According to r²SCAN+rVV10, Hf5Sn4 (space group P63/mcm) has an enthalpy of formation of -0.48 eV atom⁻¹. At the r²SCAN, intrinsic part, bands filled at 300 K level, Nb3AlC2 (space group P63/mmc) shows a SHC for spin along the spin-current direction (r2SCAN) of 104 ħ/e S/cm and a r2SCAN SHC of -261 ħ/e S/cm. According to HSE06, AgIn2SbTe2 (space group I-4m2) has a lattice thermal conductivity (LTC) along the highest-LTC direction, HSE06-BTE, 300 K of 3.53 W/m·K. According to isotropic Eliashberg theory in r²SCAN, LaAlGe2 (space group P-3m1) has a superconducting critical temperature Tc from the isotropic Eliashberg equations of 4.2 K. At the Meep, on PBEsol level, Er2Rh3Si (space group R-3m) (gap: HSE06) shows a mask ΔBF between two pitches of 8.0 nm and a dense-line contrast of the mask of 93.9 %. At the Boltzmann equation in r²SCAN level, Gd3GaO6 (space group Cmc21) (temperature: 300) shows a mean relative phonon linewidth at 300 K (r2SCAN) of 2.0 % and a wave-like tunneling fraction of the lattice thermal conductivity at 300 K from the Boltzmann transport equation with r2SCAN of 7.02 %. According to r2SCAN, Nb3As (space group P42/n) has a modulus of elasticity in shear of 68 GPa and a Young's modulus of elasticity of 182 GPa. At the r2SCAN level, the (010) surface of CaNdMgTaO6 (space group Pc) (remark: 4f levels left out) shows an IP of 6.17 eV. According to r2SCAN, Y2InSn3 (space group Amm2) has an enthalpy of formation of -0.61 eV atom⁻¹. At the r2SCAN level, Ce3Pt8Au (space group R3m) shows a cell volume per atom of 18.9 A^3/atom. At the r2SCAN level, NiZr2N2 (space group I4/mmm) shows a net magnetization of 0.00 μB/atom. According to r2SCAN, TmAgTe2 (space group P3m1) has a modulus of elasticity in shear of 14 GPa and a Young's modulus of elasticity of 39 GPa. According to isotropic Eliashberg theory in PBEsol, rock salt scandium monosulfide (space group Fm-3m) has a superconducting critical temperature Tc from the isotropic Eliashberg equations of 5.7 K. Measurements on it find a superconducting temperature of 4.8 K (by specific heat, on a polycrystal). At the r²SCAN+rVV10 level, Gd2SeI2 (space group R-3m) shows a calculated bandgap of 0.00 eV. At the strained cells' stresses (r²SCAN+rVV10) level, AgScS2 (space group R3m) shows a longitudinal elastic modulus (AMSET input) of 102 GPa. According to r2SCAN, Ba7ZrN6 (space group Pbcn) has a modulus of elasticity in shear of 20 GPa and a Young's modulus of elasticity of 53 GPa. According to r2SCAN, SrAuO2 (space group C2/m) (temperature: 300, carriers: electrons, doping: 19) has an AMSET peak σS² along the most favourable axis divided by σS² along the least favourable axis at equal n-type doping and 300 K of 5.7, a peak n-type ZT at 300 K with an assumed lattice thermal conductivity of 0.26, a deformation potential Ξ of the conduction band of 1.1 eV, an optical dielectric constant (AMSET input) of 5.8, a DC dielectric constant specified in the AMSET settings of 13.9 and an effective POP energy of 28 meV. At the Meep, on r²SCAN level, SrPtSi (space group P-6m2) shows a wire-grid extinction ratio (ER) at λ = 365 nm of 12.0 dB and an optical transmission through the wire-grid polarizer (WGP) at 365 nm of 59 %. At the r2SCAN level, Ca4SbAsO (space group I4mm) shows a net magnetization of 0.00 μB/atom. At the r2SCAN level, ScZr2N3 (space group I4/mmm) shows a cell volume per atom of 11.8 A^3/atom. According to r²SCAN+rVV10, BaPdS2 (space group Cmcm) has a bulk elastic modulus of 49 GPa. At the r2SCAN level, the (110) KBa2LaF8 surface (space group I4/mmm) shows a surface energy per unit area of 0.47 J m⁻². At the r²SCANh level, P2-sodium cobalt oxide (space group P63/mmc) shows a calculated bandgap of 3.24 eV. At the r2SCAN level, RaSn3O4 (space group P-62c) shows a phonon thermal conductivity κph in the direction where it is highest, from the Boltzmann equation with r2SCAN at 300 K of 8.46 W/m·K. At the linear response in r²SCAN level, Mn5Si3-type Zr5Si3 shows an EPC constant λ (r2SCAN, SOC-corrected where applicable) of 0.26. According to r2SCAN, InSn2S4 (space group R-3m) has an enthalpy of formation of -0.50 eV atom⁻¹. According to r2SCAN, CsAu2In2 (space group I4/mmm) has a cell volume per atom of 28.4 A^3/atom. According to PBEsol, antiperovskite Cr3GaN has a net magnetization of 0.00 μB/atom. At the r2SCAN level, the (221) Nb3AuZn surface (space group P213) shows a surface energy per unit area of 2.07 J m⁻². According to HISS, chalcopyrite MgSnAs2 (space group I-42d) has a calculated Eg (HISS) of 1.65 eV and an offset of the lowest direct gap above the band gap calculated with HISS of 0.00 eV. At the r²SCANh level, Ba4Nb2WO12 (space group R-3m) shows a high-frequency dielectric constant of 4.33, a lowest optical phonon frequency ω_opt(Γ) of 75 cm⁻¹ and a wavenumber of the highest vibrational mode at the Brillouin zone center with TO–LO splitting of 875 cm⁻¹. According to r2SCAN, the (110) Sr2RuN2 surface (space group I4/mmm) has a work function of 3.18 eV.